With DFT-r2SCAN, we obtain for Sc6TeSe2 (P21/c) a net magnetic moment μ of 0.00 μB/atom. With DFT-r2SCAN, we obtain for silver gallium telluride (I4̄2d, No. 122) a ΔE_f of -0.34 eV per atom. Measurements on it find a formation enthalpy of -140.2 kJ/mol. With DFT-HSE06, we obtain for Na₂Cu₅Si₄O₁₄ (P1̄, No. 2) a highest Γ-point phonon frequency without LO–TO splitting (HSE06) of 1037 1/cm, a Raman scattering efficiency of the strongest peak above 50 cm⁻¹ (HSE06) of 19.1 10⁻⁹ per cm and steradian, a total Raman dS/dΩ (HSE06, non-LO modes with ω > 50 cm⁻¹) of 129.0 10⁻⁹ per cm and steradian and a strongest-peak-to-total Raman area ratio A_peak/A_total (HSE06) of 15 %. With DFT-r2SCAN, we obtain for the (100) surface plane of samarium aluminate (Pnma, No. 62) an E_surf of 1.74 J m⁻². With phonons alone in r2SCAN, at 300 K, we obtain for LaCuGe₂ (Cmcm, No. 63) an electron λ_mfp(300 K) of 7.5 nm and a resistivity due to electron-phonon scattering at 300 K of 36.39 μΩ·cm. With r2SCAN+U, we obtain for Mg₃Nb₂O₈ (C2/c, No. 15) an ε_∞ of 3.92, a minimum optical phonon frequency at q = 0 of 109 1/cm and a highest Γ-point phonon frequency including LO–TO splitting of 886 1/cm. With DFT-HSE06, we obtain for perovskite gadolinium scandate a V/N of 12.5 Å³/atom. When GdScO3 (Pnma) is measured, the volume is 12.47 Å³/atom (diffraction). Calculations on spinel zinc thioaluminate with Boltzmann equation in r2SCAN yield a fraction of the phonon thermal conductivity carried by interband tunneling at 300 K (r2SCAN BTE) of 4.75 %, a ratio of largest to smallest principal lattice thermal conductivity at 300 K from the phonon Boltzmann equation at the r²SCAN level of 1.00, a smallest principal value of the lattice thermal conductivity tensor at 300 K from the Boltzmann transport equation with r²SCAN of 11.79 W/m-K, a ⟨Γ/ω⟩ (phonon BTE, r2SCAN, 300 K) of 1.41 %, an average κ_L at 300 K (BTE, r2SCAN) of 11.79 W/m-K and a r2SCAN orientationally averaged lattice thermal conductivity κ_lat for 20 nm grains at 300 K of 3.35 W/m-K.